DFT results

- CaMg₂Bi₂ in P3̄m1, no. 164, biaxially strained by -0.5% in the (0001) plane: DFT-PBEsol min. optical phonon freq. at Γ (imag. as negative) 56.01 cm^-1
- AlN (aluminium nitride), same cell size and shape as GaN: DFT-r2SCAN low-frequency dielectric constant 9.1 [observed: unstrained AlN (2H, P63mc): static permittivity = 8.5]
- SiGe₅N₈ in Pm, no. 6: PET-OMAD-S+D3(BJ) (machine-learned potential) atomic volume 11.9 Å³/atom
- Si₂CSn in Pmm2, no. 25, under an applied pressure of 3 GPa: optB86b-vdW DOS within ~0.2 eV of EF 0.252 states/eV per atom, average Fermi velocity 8.456 10⁵ m/s
- Zn2SnGeO6 in R3, +1.5% biaxial strain in the (0001) plane: DFT-PBE εzz (z normal to the (0001) plane) -1.216 %
- KCuH₂O₂ in Amm2, no. 38, under an applied pressure of 6 GPa: DFT-PBE atomic volume 10.7 Å³/atom
- Ag3Cu2NiSn2 in Amm2: DFT-PBEsol E_f 0.02 eV per atom
- K2TeCl6 in P21/c: DFT-r2SCAN ρ_calc 2.591 g/cm³, mean nearest-neighbor separation 2.692 Å, lattice constant a 7.073 Å, b 7.577 Å, lattice constant c 12.14 Å, interaxial angle β in the conventional cell 124.5 degrees [observed: K2TeCl6 (phase not stated): density = 2.68 g/cm³]
- CrMo₃O₁₂ in Pm, no. 6, +0.5% axial strain in the [010] direction: rVV10 longest O–X distance (X = first-shell neighbor) 1.951 Å, mean ε_trans -0.261 %
- Sr₂Fe₂OS₂F₂ in I4/mmm, no. 139: rSCAN (remark: doubtful: it includes the strain energy of another functional's geometry) E_f -2.37 eV per atom
- WMoSe4, sheet, -1% biaxial strain in its plane: GFN1-xTB (tight binding) computed min. direct gap 1.772 eV
- Na₂VNbO₆ in Fm3̄m, no. 225: DFT-PBEsol E_f -2.41 eV per atom
- BiSbSe3, sheet: DFT-PBEsol (remark: without LO-TO splitting) highest phonon wavenumber at q = 0 (without LO–TO splitting) 201 cm^-1
- Zr₂V₃C₂N₃ in I4mm, no. 107: DFT-r2SCAN (remark: doubtful: it includes the strain energy of another functional's geometry) E_f -1.06 eV per atom
- BiPN₂Cl₄ in Cm, no. 8: PBE+D3(BJ) atomic volume 25.0 Å³/atom
- GeSi₂C₂Sn in P3m1, no. 156, biaxially strained by +2.25% in the (0001) plane: PET-OMat-S (machine-learned potential) atomic volume 16.3 Å³/atom
- NbMoS₄, free-standing 2D crystal, in-plane uniaxial ε = +1%, ⊥ shortest lattice translation: DFT-PBEsol work function φ 6.06 eV
- TiO₂ (titanium(IV) oxide) in Fd3̄m, no. 227, biaxially strained by -2.25% in the (110) plane: DFT-PBEsol (remark: doubtful) hole eff. mass (directional harmonic avg.) 1.272 m_0 [observed: unstrained TiO2 (anatase, I41/amd): hole mass = 0.8 m_e (298 K)]
- Y3ScO6 in R-3: DFT-PBE atomic volume 14.4 Å³/atom
- β-manganese(IV) oxide, +2% axial strain in the [001] direction: DFT-r2SCAN largest single-site spin moment (m_max) 2.703 μB [observed: unstrained MnO2 (rutile, P42/mnm): ordered moment = 2.34 μB (for Mn, neutron scattering)]
- In2Ga3P5 in R3m: PET-MAD-S 1.6 (machine-learned potential) polycrystalline shear modulus in the Voigt-Reuss-Hill approximation 40.78 GPa, Young's modulus (Voigt–Reuss–Hill average) 102.9 GPa, single-crystal elastic constant C11 132.3 GPa, single-crystal elastic constant C12 44.94 GPa, single-crystal elastic constant C13 35.69 GPa, single-crystal elastic constant C33 152.3 GPa
- HgPbSTe in R3m, no. 160: DFT-r2SCAN E_f -0.31 eV per atom
- Zn₃InAlO₆ in R3m, no. 160: HSE06+D3(BJ) computed min. direct gap 3.098 eV
- Pb₂Sn₄SSe₅ in Cm, no. 8, -1.5% axial strain in the [001] direction: DFT-r2SCAN (remark: doubtful: the cell's symmetry or starting geometry may have kept it from a lower structure) mean ε_trans 0.291 %
- hexagonal nickel monoantimonide, biaxially strained by +2% in the (0001) plane: DFT-PBEsol DOS within ~0.2 eV of EF 0.571 states/eV per atom, average Fermi velocity 5.648 10⁵ m/s, E_strained − E_unstrained 8.376 meV atom⁻¹, average in-plane normal stress (+ tensile, − compressive) 3.916 GPa
- GeCSi6 in Cm, -3.6% biaxial strain in the (100) plane: rSCAN DOS within ~0.2 eV of EF 0.094 states/eV per atom
- LaTiO2S in P4/mmm, at 8 GPa: DFT-PBE lattice constant a 3.946 Å, lattice constant c 4.664 Å, ρ_calc 5.737 g/cm³, mean nearest-neighbor separation 2.208 Å, minimum distance from La to its nearest neighbors 2.790 Å, longest La–X distance (X = first-shell neighbor) 3.054 Å
- AgCuSe (silver copper selenide) in Cmcm, no. 63, +5.4% shear deformation between [001] and [100]: DFT-r2SCAN (remark: doubtful) min. optical phonon freq. at Γ (imag. as negative) 15.03 cm^-1
- CdZnTe₂ in R3m, no. 160, biaxially strained by -0.75% in the (0001) plane: DFT-PBEsol (remark: without LO-TO splitting) highest phonon wavenumber at q = 0 (without LO–TO splitting) 182 cm^-1
- Cs₃Rb₂Br₂I₃ in I4/mmm, no. 139, +0.8% axial strain in the [001] direction: DFT-PBEsol lattice constant a 5.189 Å, lattice constant c 37.01 Å, ρ_calc 3.700 g/cm³, mean nearest-neighbor separation 3.606 Å, minimum distance from Rb to its nearest neighbors 3.537 Å, longest Rb–X distance (X = first-shell neighbor) 3.827 Å
- In₂PI in P6̄m2, no. 187, under an applied pressure of 2 GPa: DFT-HSE06 computed energy band gap 0.64 eV
- EuSrAl₂O₅ in P4/mmm, no. 123: PBE+U net spin moment 0.78 μB/atom